Computed values

AlB2-type HfB2, uniaxial strain ∥ [0001]: -1.6% by LDA (VWN) => density of states within about 0.2 eV of the Fermi level 0.105 states/eV per atom
WSi (Pm-3m), on the lattice of RuSi by WC => computed band gap 0.00 eV
wurtzite ZnS, biaxially strained by +3% in the (0001) plane by revPBE+D3(BJ) => computed smallest direct gap 2.356 eV [experiment: unstrained ZnS (2H, P63mc): band gap 3.91 eV (2 K, gap at Gamma)]
Au2S (Pn-3m), biaxially strained by -1% in the (001) plane by DFT (PBEsol) => volume 23.9 Å³/atom [experiment: unstrained Au2S (Pn-3m): volume 21.09 Å³/atom (diffraction)]
α-B6O by PET-OMat-S (machine-learned potential) => volume 7.4 Å³/atom [experiment: volume 7.37 Å³/atom (diffraction)]
LiGaAl (P63/mmc) by DFT (PBE) => density of states within about 0.2 eV of the Fermi level 0.306 states/eV per atom
Mg2AgPdSb2 (P-4m2) by PET-OMAD-S (machine-learned potential) => transverse speed of sound in a polycrystal 1.988 km/s, elastic Debye temperature 238.8 K
ordered Mg0.5Zn0.5Se (P3m1) by DFT (PBE) => computed smallest direct gap 1.698 eV
CdHgTe2 (P3m1) by B3PW91 => computed smallest direct gap 0.804 eV
MAX-phase Ti2AlN, biaxially strained by -2% in the (0001) plane by PET-MAD-S 1.6 (machine-learned potential) => volume 12.8 Å³/atom
CuAl (Pm-3m) by DFT (r2SCAN) => density of states within about 0.2 eV of the Fermi level 0.289 states/eV per atom, mean Fermi velocity 9.040 10⁵ m/s
SnSi2 (P3m1) by PET-OMAD-S (machine-learned potential) (remark: without LO-TO splitting) => highest zone-center phonon 447 cm-1
InBN2 (P-4m2), biaxially strained by -1% in the (110) plane by GW (G0W0@PBE) => computed smallest direct gap 1.607 eV
zinc-blende AlAs (F-43m) by DFT (LDA) => computed band gap 1.32 eV [experiment: band gap 2.16 eV (298 K)]
Ru2CuAl (Pmm2) by DFT (r2SCAN) => lowest optical phonon at the zone centre (negative if imaginary) 92.56 cm⁻¹
TiSiC2 (P3m1), ε = +2.25% along [11-20], all other strain components zero by MS2 (remark: doubtful: the k-points may have missed a band edge, or a crossing of bands) => hole mass (harmonic mean over directions) 0.454 m_e
ZrTaC2 (P4/mmm) by DFT (r2SCAN) => density of states within about 0.2 eV of the Fermi level 0.269 states/eV per atom, mean Fermi velocity 8.054 10⁵ m/s, Drude plasma energy (mean over directions) 6.487 eV, Drude plasma energy (in the basal plane) 6.351 eV, Drude plasma energy (along c) 6.749 eV, resistivity times mean free path, ρλ (mean over directions) 10.01 10⁻¹⁶ Ω m²
α-GeTe, biaxially strained by -1% in the (0001) plane by PW91 => hole mass (harmonic mean over directions) 0.206 m_e, energy relative to the unstrained cell 1.611 meV/atom, mean in-plane stress, positive in tension -0.905 GPa [experiment: GeTe (R3m): hole mass 0.3 m_e (2e+20 carriers per cm³, density-of-states)]
ordered Ta0.5Nb0.5W (F-43m) by PET-OMAD-S (machine-learned potential) => volume 16.5 Å³/atom
α-Zr (P63/mmc), at 3 GPa by DFT (PBEsol) => lattice constant a 3.149 Å, lattice constant c 5.084 Å, density 6.938 g/cm³, mean distance to the nearest neighbour 3.125 Å, shortest distance from Zr to its first shell of neighbours 3.125 Å, longest distance from Zr to its first shell of neighbours 3.149 Å [experiment: Zr (cph, P63/mmc) at ambient pressure: a = 3.23, c = 5.15 Å; Zr (hcp, P63/mmc) at ambient pressure: density 6506 kg/m³]
TiTaCu2 (Pmmm) by DFT (PBE) => computed band gap 0.00 eV
LiBGeO4 (I-4) by WC => volume 10.1 Å³/atom [experiment: volume 9.99 Å³/atom (diffraction)]
WTaGe2Si2 (P4/mmm) by MACE-MPA-0 (machine-learned potential) => shear modulus (Hill average) 115.6 GPa, Young's modulus (Hill average) 284.9 GPa, elastic constant C11 308.4 GPa, elastic constant C12 142.3 GPa, elastic constant C13 82.12 GPa, elastic constant C33 364.3 GPa
zinc-blende BeSe (F-43m), at 6 GPa by DFT (PBEsol) (remark: without LO-TO splitting) => highest zone-center phonon 559 cm-1 [experiment: BeSe (F-43m): highest zone-centre phonon 501 cm⁻¹ (film, Raman scattering)]